crystal & symmetry & case & functional & remark & result & experiment \\
\hline
monoclinic SnPdAg₂ & P2₁/m, No. 11 & sheared by +4.5% between the [010] and [100] axes & WC & - & DOS within ~0.2 eV of EF 0.366 states/eV per atom & - \\
Sc4Pd4SnPb & P4/mnc & - & PBEsol & - & average volume per atom 18.8 A^3/atom & - \\
Hf2S & P63/mmc & - & SCAN+rVV10 & doubtful & DOS within ~0.2 eV of EF 0.434 states/eV per atom & - \\
tetragonal Ir₂FeMo & P4/mmm, No. 123 & - & MACE-MPA-0 (machine-learned potential) & - & enthalpy of formation -0.18 eV atom⁻¹ & - \\
orthorhombic PdMg₂O₄ & Cmmm, No. 65 & - & r2SCAN & - & enthalpy of formation -2.01 eV atom⁻¹ & - \\
monoclinic Cu₅Ag₃ & P2/m, No. 10 & under biaxial strain of -1.5% in the (001) plane & HLE17 & doubtful: the k-mesh, or the interpolation on it, may be too coarse & DOS within ~0.2 eV of EF 0.260 states/eV per atom & - \\
orthorhombic GaHg₂CuS₄ & Ama2, No. 40 & - & LDA & doubtful: it includes the strain energy of another functional's geometry & relative energy vs. I4̄ ordering 15.02 meV atom⁻¹ & - \\
scrutinyite-type SnO₂ & - & - & r2SCAN & - & average volume per atom 11.9 A^3/atom & SnO2 (P42/mnm): volume 11.91 Å³/atom (diffraction) \\
hcp Kr & P6₃/mmc, No. 194 & at 1.5 GPa & BEEF-vdW & - & arithmetic mean of the Voigt and Reuss shear moduli 4.12 GPa; E_VRH 11.02 GPa; second-order elastic constant C11 17.35 GPa; second-order elastic constant C12 9.60 GPa; second-order elastic constant C13 6.92 GPa & - \\
MnGa2 & P4/mmm & - & PBEsol & - & bulk modulus K 113 GPa & - \\
tetragonal InAuS₂ & P4₂/m, No. 84 & under biaxial strain of -0.5% in the (001) plane & PBEsol & doubtful: it relaxed to a cell whose proportions differ from the given one's by over 8% & mh* (harmonic average over directions) 0.923 m₀; energy difference ΔE with respect to the unstrained lattice 0.102 meV atom⁻¹; ⟨σ∥⟩ (tension positive) -0.061 GPa & - \\
trigonal ScYCs₂O₄ & P3̄m1, No. 164 & - & PBEsol & without LO-TO splitting & highest phonon wavenumber at q = 0 (without LO–TO splitting) 520 1/cm & - \\
tetragonal TiHfSi & P4/nmm, No. 129 & - & LDA & - & enthalpy of formation -0.48 eV atom⁻¹ & - \\
monoclinic Pb₂Ge₃C & Cm, No. 8 & - & r2SCAN & - & mass density 7.423 g/cm3; mean nearest-neighbour (NN) spacing 2.270 Å; unit-cell edge length a 13.44 Å; b 4.048 Å; unit cell dimension c 5.848 Å; conventional unit cell angle β 115.0 degrees & - \\
monoclinic VAg₂CuS₃Se & Cm, No. 8 & - & vdW-DF3-opt2 & doubtful & effective mass of electrons 1.95 m₀ & - \\
SnNi2SeS2 & C2/m & - & PBEsol & - & DOS within ~0.4 eV of EF 0.539 states/eV per atom & - \\
urea (CH₄N₂O) & P4̄2₁m, No. 113 & - & rVV10 & - & calculated minimum direct band gap 4.748 eV & optical gap 6.18 eV (optical data) \\
cubic Ta₃Zr & Fm3̄m, No. 225 & - & HSE06 & - & enthalpy of formation 0.14 eV atom⁻¹ & - \\
orthorhombic SnPSe & Pnna, No. 52 & - & rev-vdW-DF2 & - & enthalpy of formation -0.13 eV atom⁻¹ & - \\
keatite (SiO₂) & P4₃2₁2, No. 96 & - & DD-r²SCANH & - & calculated minimum direct band gap 10.26 eV & SiO2 (P42/mnm): optical gap 8.75 eV (single crystal, 290 K, optical absorption threshold) \\
monoclinic C₄H₁₂CuN₂O₄ & P2₁/c, No. 14 & at 2 GPa & PBEsol+U+SOC & - & calculated band gap Eg 2.01 eV & - \\
monoclinic Sn₂PtZrS₈ & C2/m, No. 12 & - & LDA & - & calculated band gap Eg 0.47 eV & - \\
tetragonal CoRh₄La₂As₃ & P4̄m2, No. 115 & - & MACE-MPA-0 (machine-learned potential) & - & bulk modulus K 135 GPa & - \\
orthorhombic AgNaSc₂Te₄ & Ima2, No. 46 & - & HSE06 & - & mass density 5.474 g/cm3; mean nearest-neighbour (NN) spacing 2.854 Å; unit-cell edge length a 10.04 Å; b 10.33 Å; unit cell dimension c 8.550 Å; average of the 4 shortest interatomic distances from the Na site 2.970 Å & - \\